Benchmark for NdGaGe2O7 (P21/c)

Volume
- calculated, DFT-r2SCAN: 12.45 Å³/atom
- calculated, r2SCAN+rVV10: 12.33 Å³/atom
- experiment: 12.31 Å³/atom (diffraction)